formula	symmetry	case	method	remark	result	experiment
α-strontium uranate	-	temperature: 300	DFT-r2SCAN	-	r2SCAN Boltzmann-transport lattice thermal conductivity κl along the best-conducting direction at room temperature 8.44 W/mK; average lattice thermal conductivity κL at room temperature without isotope scattering (Boltzmann transport equation, r2SCAN) 8.39 W/mK; 4ph scattering rate Γ_4ph normalised by the total rate for heat-carrying modes at room temperature (BTE with r2SCAN force constants) 4 %; Λ50 at room temperature (phonon BTE, r2SCAN) 20.9 nm	-
Al₂Rh₃La	P6/mmm	-	DFT-PBE	-	density 7.83 g cm⁻³; energy relative to the most stable decomposition products 61 meV per atom; energy of cohesion 5.61 eV atom⁻¹; N(EF) 0.56 per eV per atom	-
NiTi₃N	I4/mcm	-	r2SCAN+rVV10	the magnetic order is undecided	net magnetization 0.1 μ_B/atom	-
SnZrTh	P4/nmm	-	DFT-r2SCAN	-	cell volume per atom 28 Å³ per atom	-
indium selenide chloride	Pmn2₁	-	r2SCAN+rVV10	-	density 4.31 g cm⁻³; energy relative to the most stable decomposition products 68 meV per atom; energy of cohesion 3.20 eV atom⁻¹	InSeCl (CdCl2 type, R-3m): density = 4.52 g/cm³ (experimental density, not X-ray)
WTaAs₄	Cm	-	r2SCAN, for the best-conducting or the mean polarisation	-	energy ħω_pl of the lowest plasma resonance (highest-conductivity or mean polarisation) 21.68 eV	-
Cs2Al2O3(O2)	C2/m	-	an optimally tuned hybrid with spin-orbit coupling	-	calculated band-gap energy 7.2 eV	-
Mg₂LaSi₂	I4/mmm	-	DFT-r2SCAN	-	maximum phonon frequency ω_max at the Gamma point (no NAC) 366 1/cm; frequency of the lowest-lying optical mode 133 1/cm; in-phase vibration frequency of La and its periodic replicas 94 1/cm	-
In₄ScP₅S₂₀	C2	non-spin-polarized	r2SCAN+rVV10	-	cell volume per atom 24 Å³ per atom	-
TiP-type zirconium monoarsenide	P6₃/mmc	-	DFT-r2SCAN	-	cell volume per atom 20 Å³ per atom	volume = 20.16 Å³/atom (diffraction)
VNbHgO₆	C2/m	-	r2SCAN+D4	without LO-TO splitting	highest optical phonon frequency at Γ 952 1/cm	-
Cs2BaMgCl6	Fm-3m	-	DFT (LDA)	-	inverse absorption coefficient α⁻¹ at 30.4 nm from time-dependent density functional theory 147.8 nm; inverse absorption coefficient α⁻¹ at 58.4 nm from time-dependent density functional theory 13.9 nm; reflectance at a wavelength of 30.4 nm from time-dependent density functional theory 0.35 %; reflectance at a wavelength of 58.4 nm from time-dependent density functional theory 5.7 %; α⁻¹(30.4 nm)/α⁻¹(58.4 nm) 10.6	-
Ga₇Ni₁₁Nb₂	P3̄m1	-	DFT-r2SCAN	-	net magnetization 0.0 μ_B/atom	-
Lu₂ON	R3̄m	-	DFT-r2SCAN	-	density 12.19 g cm⁻³; energy relative to the most stable decomposition products 79 meV per atom; energy of cohesion 6.65 eV atom⁻¹; N(EF) 0.22 per eV per atom	-
Tl2BrCl	Fm-3m	-	r2SCAN+rVV10	-	frequency of the lowest-lying optical mode 46 1/cm; wavenumber of the highest vibrational mode at the Brillouin zone center with TO–LO splitting 147 1/cm	-
zinc-blende copper(I) chloride	F4̄3m	-	r2SCAN+rVV10	-	electron DOS mass 0.28 m₀; lightest principal electron mass 0.29 m₀; m*e along the heaviest axis 0.29 m₀; CB to CB+1 separation ΔE at the CBM k-point 5.00 eV; m*_DOS,h 4.41 m₀; mh* along the lightest direction 1.67 m₀	electron mass = 0.5 m_e (quoted handbook value), hole mass = 2 m_e
MgAl2Te2S2	R-3m	-	r2SCAN+rVV10	-	calculated smallest direct gap 3.17 eV	-
Ru₂KAs₂	I4/mmm	-	DFT-r2SCAN	-	net magnetization 0.0 μ_B/atom	-
Al₂CoLiO₅	P2/m	-	r2SCAN+U	-	E_form -2.5 eV atom⁻¹	-
ScTeI	Pmmn	-	DFT-r2SCAN	-	r2SCAN electronic dielectric constant 7.74	-
TlC₂O₂	Fmmm	-	DFT-HSE06	-	calculated band-gap energy 3.3 eV	-
NaRa	Pm-3m	-	DFT-r2SCAN	-	density 3.58 g cm⁻³; energy relative to the most stable decomposition products 33 meV per atom; energy of cohesion 1.25 eV atom⁻¹; N(EF) 1.14 per eV per atom	-
NbTi₄N₅	I4/m	-	isotropic Eliashberg theory in r2SCAN	-	superconducting transition temperature from isotropic Eliashberg theory 14.4 K	-
Li₅H₄F	R3m	-	DFT-r2SCAN	-	total (electronic + ionic) dielectric constant 6	-